Computed values

Task: estimate the DFT-PBE result for rock-salt SnSe (Fm-3m) (+2.4% biaxial strain in the (110) plane).
Answer: crystal density 5.728 g/cm3, average nearest-neighbor distance ⟨d_NN⟩ 3.041 Å, smallest first-neighbour distance of tin 3.041 Å, longest Sn bond length in the first coordination shell 3.101 Å and strain perpendicular to the (110) plane -1.649 %
Measurements on unstrained SnSe (Pnma) find a density of 6.18 g/cm³ (theoretical (fully dense) density).

Q: What does DFT-PBE give for Ni16P7V6 (Fm-3m)?
A: The largest local magnetic moment (spin contribution) is 1.080 μ_B.

Q: What does DFT-PBE give for AlAsCo2La2 (P4mm) (+1.5% biaxial strain in the (001) plane, other dimensions held)?
A: The magnetic moment is 0.17 μB/atom.

Q: What does DFT-PBE give for corundum-type vanadium sesquioxide (R-3c) (-1.5% uniaxial strain along [0001])?
A: The volume per atom is 9.7 Å^3/atom.
In experiments on unstrained V2O3 (R-3c), the volume is 9.86 Å³/atom (diffraction).

Q: What does PET-OMat-S (machine-learned potential) give for AsBCrFe (Pmn21)?
A: The polycrystalline shear modulus in the Voigt-Reuss-Hill approximation is 48.04 GPa and the VRH Young's modulus is 130.6 GPa.

Q: What does CHGNet 0.3.0+D3(BJ) (machine-learned potential) give for LiBiV4O12 (P-1)?
A: The bulk elastic modulus is 65 GPa.

Q: What does DFT-PBE give for orthorhombic calcium hydride (-0.8% biaxial strain in the (010) plane)?
A: The volume per atom is 11.7 Å^3/atom.
Measurements on unstrained CaH2 (Pnma) find a volume of 12.25 Å³/atom (150 K, diffraction).

Task: estimate the PET-OMAD-S (machine-learned potential) result for ε-tantalum nitride (P-62m) (+3% biaxial strain in the (0001) plane).
Answer: energy relative to the unstrained structure 37.59 meV atom⁻¹ and mean biaxial stress (tension positive) 17.14 GPa